First-principles data

| formula | space group | system | functional | remark | result | lab value |
|---|---|---|---|---|---|---|
| Fe7Pd2 | P-3m1 | - | SevenNet-l3i5 (machine-learned potential) | - | second-order elastic constant C44 25.24 GPa; νH 0.411; longitudinal sound velocity vl (polycrystalline) 4.707 km s⁻¹; isotropic aggregate VS 1.832 km s⁻¹; θD from the mean sound velocity 265.0 K | - |
| Co2Ag2CuRh | C2/m | - | r²SCAN | - | N(E) within ~0.4 eV of EF 0.604 states/eV per atom; spin polarisation of the electronic states near the Fermi level -50.59 %; maximum local spin moment 2.139 μ_B | - |
| Nb₆W₅Ni | Immm | - | r²SCAN | - | bulk modulus 232 GPa | - |
| CsCrTe₂ | R3m | 1.5 GPa | MN15 | - | theoretical band gap 1.76 eV | - |
| Ti₂Nb₂MoNi | P4mm | under biaxial strain of -1.5% in the (110) plane | EV93 | - | N(E) within ~0.2 eV of EF 1.065 states/eV per atom | - |
| ScTa₂Sn₄ | I4/mmm | - | PET-MAD-S 1.6 (machine-learned potential) | - | frequency of the lowest Γ-point optical mode (negative values denote imaginary frequencies) -51.85 1/cm | - |
| Ga₂AlN₃ | P3m1 | - | evGW0@r2SCAN | - | theoretical Eg (direct) 4.201 eV | Ga2AlN3 (alloy, P63mc): band gap 4.09 eV (film, photoluminescence peak) |
| HfAlNbN3 | P3m1 | - | r²SCAN | - | N(E) within ~0.4 eV of EF 0.191 states/eV per atom | - |
| Cs₃KRb₂O₆ | Imm2 | under biaxial strain of +2.4% in the (001) plane | GGA-PBEsol | - | volume per atom 24.1 Å3/atom | - |
| Sc₂Zr₆AsP₃ | Amm2 | - | WC | - | theoretical band gap 0.00 eV | - |
| C₈H₇Cl₄N₂O₂ | P2₁/m | 1.5 GPa | r2SCAN+rVV10 | - | theoretical band gap 0.00 eV | - |
| Au₂AgSb | P4/mmm | - | MS0 | - | E_f -0.01 eV atom⁻¹ | - |
| C₄H₈N₂O₂Se | P1̄ | 3 GPa | r2SCAN+D3(BJ)-ATM | - | volume per atom 8.4 Å3/atom | - |
| YScSi | I4/mmm | - | r²SCAN | - | E_f -0.74 eV atom⁻¹ | - |
| Cd3S2Te | Cm | +4.5% biaxial strain in the (001) plane | PET-OMat-S (machine-learned potential) | - | E_strained − E_unstrained 28.54 meV per atom; average in-plane stress (σxx + σyy)/2 (tensile > 0) 3.270 GPa | - |
| PbO2 | Fm-3m | at 1.5 GPa | r²SCAN | - | N(E) within ~0.2 eV of EF 0.246 states/eV per atom; average Fermi velocity 2.137 10⁵ m/s | - |
| NaBaHfNbO6 | F-43m | - | GGA-PBEsol | - | E_f -3.05 eV atom⁻¹ | - |
| Sc₄AgZn₂Al | C2/m | R3̄m ordered phase | r²SCAN | - | volume per atom 19.2 Å3/atom | - |
| Zn2SeTe | P-4m2 | - | PET-MAD-S 1.6 (machine-learned potential) | - | volume per atom 25.6 Å3/atom | - |
| In₂AlP₂Sb | P3̄m1 | - | DFT-LDA | doubtful: it includes the strain energy of another functional's geometry | E_f -0.11 eV atom⁻¹ | - |
| Sc₂Ti₂O₇ | Fd3̄m | - | GGA-PBEsol | - | E_f -3.30 eV atom⁻¹ | - |
| Ti5Fe4Rh | P4/mmm | - | r²SCAN | doubtful | volume per atom 13.6 Å3/atom | - |
| W | - | - | rev-vdW-DF2 | - | volume per atom 15.9 Å3/atom | volume 15.85 Å³/atom (diffraction) |
| Hg₃ZnSe₂Te₂ | Pmm2 | - | r2SCANh | - | volume per atom 30.3 Å3/atom | - |
| Rb₃RhH₆ | Fm3̄m | 6 GPa | PBEsol+DMFT | - | max. long-lived d moment (PM state) 0.000 μ_B; max. instantaneous d moment 1.042 μ_B | - |
| Cu₂CoI₄ | Fmm2 | under biaxial strain of +1.5% in the (001) plane | DFT-LDA | - | magnetic moment 0.00 μB per atom | - |
| PdNiInSn | P4mm | [001] axis strained uniaxially by -1.2% | DFT-LDA | - | theoretical band gap 0.00 eV | - |
| SrAg2SnS3Se | P1 | +1.5% uniaxial strain along [010] | revM06 | - | theoretical band gap 2.63 eV | - |
| TlLiHgTe₂ | I4̄m2 | - | r²SCAN | - | E_f -0.53 eV atom⁻¹ | - |
| CdBe₃Se₂Te₂ | R3m | - | MACE-MPA-0 (machine-learned potential) | - | second-order elastic constant C44 23.44 GPa; νH 0.296; longitudinal sound velocity vl (polycrystalline) 4.477 km s⁻¹; isotropic aggregate VS 2.408 km s⁻¹; θD from the mean sound velocity 280.8 K | - |
| CoLi7 | Fm-3m | - | r²SCAN | not the ground state; doubtful | E_f 0.16 eV atom⁻¹ | - |
| CaNbVO6 | Cm | +1.5% shear strain between [010] and [100] | r²SCAN | - | median energy of optical transitions 6.650 eV; E_strained − E_unstrained 0.487 meV per atom; stress in shear 0.788 GPa | - |